Compound; Symmetry; Case; Method; Remark; Result; experiment
chiolite (Na₅Al₃F₁₄); -; -; revPBE+D3; -; "lattice constant a 7.084 Å; lattice constant c 10.540 Å"; a = 7.01, c = 10.41 Å (chiolite)
cubic iron aluminate; Fd3̄m; -; DFT-HSE06; -; bulk modulus 207 GPa; bulk modulus = 211 GPa
PrRu4P12; Im-3; -; vdW-DF3-opt2; -; "isotropic shear modulus 103 GPa; isotropic Young's modulus 256 GPa; isotropic Poisson's ratio 0.246; elastic constant C11 304 GPa; elastic constant C12 99.8 GPa; elastic constant C13 99.8 GPa"; -
D019 Mg₃Cd; -; -; BLYP; -; "lattice constant a 6.408 Å; lattice constant c 5.099 Å"; a = 6.273, c = 5.08 Å (hexagonal)
bixbyite scandium oxide; -; -; BLYP; -; volume 12.4 Å³/atom; volume = 11.96 Å³/atom (diffraction)
orthorhombic barium orthosilicate; Pnma; -; vdW-DF2; -; energy of formation -3.26 eV/atom; formation enthalpy = -549.03 kcal/mol, or -3.4012 eV/atom (298 K)
cubic barium hexaboride; Pm3̄m; -; DFT-HSE06; -; volume 11.0 Å³/atom; volume = 11.11 Å³/atom (diffraction)
sillenite Bi₁₂GeO₂₀; -; -; PBE+D3; -; lattice constant a 10.178 Å; a = 10.145 Å
orthorhombic CeNiC₂; Amm2; -; DFT-PBE; -; "isotropic shear modulus 65.8 GPa; isotropic Young's modulus 171 GPa; isotropic Poisson's ratio 0.298; elastic constant C11 183 GPa; elastic constant C12 62.4 GPa; elastic constant C13 92.6 GPa"; -
Ca2Fe2O5; Pnma; -; HSEsol; -; "elastic constant C33 242 GPa; elastic constant C44 73.2 GPa; elastic constant C66 69.7 GPa"; -
tetragonal Hf₃Si₂; P4/mbm; -; r2SCAN+D3; -; volume 17.7 Å³/atom; -
tetragonal uranium diarsenide; P4/nmm; -; vdW-DF2; in its own antiferromagnetic order; net moment 0.00 μB/atom; -
thiospinel zinc thiochromite; -; -; PBE+U; -; "elastic constant C33 127 GPa; elastic constant C44 47.6 GPa; elastic constant C66 47.6 GPa"; -
hausmannite (manganese(II,III) oxide); -; -; r2SCANh; -; "lattice constant a 5.743 Å; lattice constant c 9.440 Å"; a = 5.76, c = 9.44 Å (hausmannite)
hexagonal GdAgGe; P6̄2m; -; r2SCANh; -; energy of formation -0.68 eV/atom; -
mcconnellite (cuprous chromite); -; -; vdW-DF-cx; -; "lattice constant a 2.909 Å; lattice constant c 17.335 Å"; a = 2.973, c = 17.086 Å (delafossite 3R, ceramic, 300 K, hexagonal setting, powder XRD)
ScRh3; Pm-3m; -; DFT (LDA); -; net moment 0.00 μB/atom; -
tetragonal NaYTe₄O₁₀; P4₂/nbc; -; DFT-r2SCAN; -; volume 16.9 Å³/atom; volume = 16.82 Å³/atom (298 K, diffraction)
orthorhombic terbium manganite; -; -; optB88-vdW; -; "lattice constant a 5.887 Å; lattice constant b 7.370 Å; lattice constant c 5.268 Å"; a = 5.293, b = 5.838, c = 7.402 Å (orthorhombic perovskite, Pbnm setting, on the paper's own axes)
orthorhombic zinc silicon nitride; Pna2₁; -; vdW-DF-cx; -; "lattice constant a 5.246 Å; lattice constant b 6.254 Å; lattice constant c 5.038 Å"; a = 5.246, b = 6.28, c = 5.022 Å (powder XRD, on the paper's own axes)
orthorhombic K₂PdSe₁₀; Pbam; on the r2SCAN+rVV10 structure; DFT-HSE06; -; computed band gap 1.62 eV; -
CsSbS2; P21/c; -; HSE06+D3; -; "lattice constant a 7.339 Å; lattice constant b 9.723 Å; lattice constant c 7.058 Å; cell angle β 102.82 degrees"; a = 7.715, c = 7.059 Å (structure determination, on the paper's own axes)
A15 trichromium silicide; -; -; revPBE+D3; -; spin moment of Cr 0.00 μB; -
Ti4O7; P-1; -; B3LYP; -; computed band gap 1.76 eV; Ti4O7 (phase not stated): optical gap = 0.25 eV (low-temperature phase, approximate, optical absorption onset)